Q: What does DFT-r2SCAN give for Au3 Nb1 S2 Se2 (Cmm2, No. 35)?
A: The electron band mass is 0.23 m₀.

Q: What does r²SCAN+D3(BJ) give for InGa7Se7S (P3m1) (+3% biaxial strain in the (0001) plane)?
A: The strain along the (0001) plane normal is -1.793 %.

Q: What does SevenNet-l3i5 (machine-learned potential) give for α-PbO2-type SnO2 (Pbcn) (-1.2% uniaxial strain along [001])?
A: The E_strain is 1.144 meV/atom and the σ_uniaxial (tensile > 0) is -2.460 GPa.

Task: estimate the PET-OMAD-S (machine-learned potential) result for Cd8 Pt1 (I4/mmm, No. 139) (remark: doubtful: the cell is unstable against strain in DFT).
Answer: GH 13.16 GPa, Young's modulus E in the Hill approximation 37.48 GPa, stiffness matrix element C11 97.35 GPa, stiffness matrix element C12 83.26 GPa, stiffness matrix element C13 70.99 GPa and stiffness matrix element C33 98.86 GPa

Q: What does HSE03 give for Al1 Mn5 Ni6 (Immm, No. 71)?
A: The magnetization M is 2.17 μB/atom.

Q: What does r²SCAN+D3(BJ) give for C5H12N2S (P21/c, No. 14) (at 0.5 GPa) (remark: doubtful)?
A: The electron band mass is 3.19 m₀.

Q: What does v2-sregTM give for wurtzite GaAs (P63mc, No. 186)?
A: The optical absorption threshold at 10 per micron is 2.256 eV, the spectral reflectance at 589 nm is 37.26 %, the refractive index at 589 nm is 4.109, the imaginary part of the refractive index at 589 nm is 0.306, the refractive index at 193 nm is 1.070 and the imaginary part of the refractive index at 193 nm is 2.648.
When GaAs (F-43m) is measured, the refractive index is 3.3 (below the gap).

Task: estimate the MACE-MPA-0 (machine-learned potential) result for Ba5 Bi2 O1 Se1 (P4/mmm, No. 123).
Answer: lowest q = 0 optical phonon frequency ν_opt (minus sign if imaginary) -43.09 1/cm

Q: What does DFT-HSE06 give for Al3 Ga2 In1 P6 (P3m1, No. 156)?
A: The E_form is -0.56 eV per atom.

Q: What does GW (G₀W₀@r²SCAN) give for Na4 Ni1 Pt1 Se4 (Cm, No. 8)?
A: The theoretical smallest direct gap is 1.773 eV.

Task: estimate the rev-vdW-DF2 result for C4 Ge5 Si1 (R3m, No. 160).
Answer: E_form 0.53 eV per atom

Q: What does DFT-PBEsol give for As3 Ca2 Cr1 (P-1, No. 2)?
A: The lowest q = 0 optical phonon frequency ν_opt (minus sign if imaginary) is 67.75 1/cm.

Task: estimate the PBEsol0 result for B1 Ga1 In2 N4 (I-42m, No. 121).
Answer: cell volume per atom 11.2 Å^3/atom

Q: What does MS-PBEl give for CsCl-type PdAl?
A: The cell volume per atom is 14.2 Å^3/atom.

Task: estimate the DFT-HSE06 result for Mo3 Ni2 O8 (P63mc, No. 186) (-2% biaxial strain in the (0001) plane) (remark: doubtful: a label or description may not fit the structure that was computed).
Answer: largest atomic spin magnetic moment 1.722 μB
Experimentally, unstrained Mo3 Ni2 O8 (hexagonal, polar honeycomb M2Mo3O8 type, P63mc) has an ordered moment of 1.1 μB (single crystal, for Ni, 2 K, single-crystal neutron diffraction).

Q: What does MACE-MPA-0 (machine-learned potential) give for La1 Nb1 O6 Sr2 (C2/m, No. 12)?
A: The GH is 43.25 GPa, the Young's modulus E in the Hill approximation is 115.9 GPa, the Poisson's ratio (Voigt–Reuss–Hill average) is 0.340, the longitudinal acoustic velocity (polycrystalline average) is 5.775 km/s, the polycrystalline transverse sound velocity is 2.843 km/s and the elastic-constant Debye temperature TD is 380.3 K.